DFT results

| formula | space group | case | functional | remark | cell volume per atom [A^3/atom] | experiment |
|---|---|---|---|---|---|---|
| Ru2Mo3N5 | P-6m2 | - | PBEsol | - | 10.0 | - |
| MnGaO3 | P6_3/mmc | - | PBEsol | - | 10.3 | - |
| ordered In0.25Ga0.75P0.75As0.25 | P3m1 | - | SCAN+rVV10 | - | 22.0 | - |
| LaPtNiZn | R3m | - | r2SCAN+SOC | - | 19.6 | - |
| Hf6TeSe3 | Amm2 | - | rVV10 | - | 23.1 | - |
| ordered In0.25Al0.75Sb | Pmm2 | +0.8% uniaxial strain along [100] | PBEsol | - | 30.5 | - |
| NbRhCoNi3 | R3m | - | r²SCAN | not the ground state | 12.1 | - |
| LaY2NC2 | P-3m1 | +2% biaxial strain in the (0001) plane | LDA | - | 16.5 | - |
| Mg2ZnO3 | I4/mmm | +0.8% uniaxial strain along [001] | TM | - | 9.5 | - |
| titania (TiO2) | P3_221 | - | PBEsol | - | 19.7 | TiO2 (P42/mnm): volume = 10.41 Å³/atom (diffraction) |
| La3Se2SF3 | R32 | - | PBEsol | - | 20.2 | - |
| BaLa2Co | R3m | - | MACE-MPA-0 (machine-learned potential) | - | 37.0 | - |
| La2Ag2SiZn | P3m1 | - | PBEsol | - | 23.1 | - |
| Ta8Au | I4/mmm | - | r²SCAN | - | 17.9 | - |
| NbPt2 | Immm | +3% uniaxial strain along [010] | rMS-RPBEl | - | 15.7 | unstrained NbPt2 (Immm): volume = 15.60 Å³/atom (diffraction) |
| ordered W0.5Mo0.5Ge0.5Si1.5 | P4/mmm | - | PBEsol | - | 13.7 | - |
| Pt2CdB | P-3m1 | - | r²SCAN | doubtful: it relaxed to a cell whose proportions differ from the given one's by over 8% | 14.9 | - |
| NbNi3 | Pm-3n | - | r2SCAN+rVV10 | - | 12.2 | NbNi3 (Pmmn): volume = 12.32 Å³/atom (diffraction) |
| B5N3AsP | Amm2 | - | PET-OMAD-S (machine-learned potential) | - | 10.5 | - |
| palladium dioxide (PdO2) | P6_3mc | - | PET-OMat-S+D3(BJ) (machine-learned potential) | - | 11.5 | - |
| ordered LaNiAs0.5Sb0.25P0.25 | Imm2 | - | PBEsol | - | 20.3 | - |
| ordered SrSe0.5Te0.5 | R3m | - | PBEsol | - | 33.0 | - |
| ordered PbS0.25Se0.5Te0.25 | P2/m | - | LDA | - | 28.3 | - |
| CrMn2Ga | Fm-3m | +2.4% biaxial strain in the (001) plane | r²SCAN | doubtful: the run may have ended in a false, metastable or unconverged electronic or spin state | 15.4 | - |
| MgNbPd6 | P4/mmm | - | r²SCAN | - | 15.2 | - |
| Ba2ScBiO6 | R-3 | -1% biaxial strain in the (0001) plane | PBEsol | - | 14.3 | - |
| SbSeS | Cm | - | PET-MAD-S 1.6+D3(BJ) (machine-learned potential) | - | 26.7 | - |
| Sr2Fe2OSe2F2 | I4/mmm | at 12 GPa | r²SCAN | - | 15.2 | - |
| YSn2N3 | P-3m1 | - | PBEsol | - | 14.2 | - |
| RbK2LaBr6 | R3 | - | LDA | - | 37.4 | - |
| Mg3SnO | Pm-3m | - | r2SCAN0 | - | 16.2 | - |
| AcGaF6 | R-3m | at 16 GPa | HSE06 | - | 11.5 | - |